Calculated properties

We ran rev-vdW-DF2 on AlB<sub>2</sub>N<sub>3</sub> [Amm2] and found that its calculated energy gap is 2.99 eV.

When TiRuIrAl [P4mm] (+1% uniaxial strain along [110]) is calculated with GGA-PBE, the calculated energy gap is 0.00 eV.

When In<sub>3</sub>PAs<sub>2</sub> [P3m1] is calculated with HSE06 hybrid DFT, the calculated energy gap is 0.49 eV. When In3PAs2 (alloy, F-43m) is measured, the band gap is 0.7 eV (0 K, transmission edge and photoluminescence).

When alpha-GaPO<sub>4</sub> [P3<sub>1</sub>21] is calculated with GGA-PBE, the calculated energy gap is 4.43 eV. In experiments on it, the band gap is 7.1 eV.

When TiMoCo<sub>6</sub> [P-6m2] is calculated with GGA-PBE, the calculated energy gap is 0.00 eV.

We ran HSEsol on Sc<sub>2</sub>AlN<sub>3</sub> [P4/mmm] and found that its calculated energy gap is 1.01 eV.

When Ta<sub>2</sub>MoC<sub>3</sub> [C2/m] is calculated with GGA-PBEsol, the calculated energy gap is 0.00 eV.

We ran HSE06@PBE on Mg<sub>3</sub>CdHgSSe<sub>4</sub> [Pm] (biaxially strained by +2.4% in the (001) plane) and found that its calculated energy gap is 1.50 eV.

When CdSnAs<sub>2</sub> [P-4m2] is calculated with B3PW91, the calculated energy gap is 0.00 eV. Measurements on CdSnAs2 (chalcopyrite, I-42d) find a band gap of 0.26 eV (298 K).

When Sb<sub>2</sub>S<sub>3</sub> [C2/m] is calculated with PBE+D3(BJ), the calculated energy gap is 0.78 eV. In the lab, Sb2S3 (Pnma) shows a band gap of 1.7 eV (0 K).

When SrCa2F6 [I4/mmm] (+1% biaxial strain in the (001) plane) is calculated with PBE0, the calculated energy gap is 9.58 eV.

When K<sub>5</sub>CuS<sub>3</sub> [P-62m] (constrained to the K<sub>5</sub>NaS<sub>3</sub> lattice) is calculated with B3LYP, the calculated energy gap is 2.00 eV.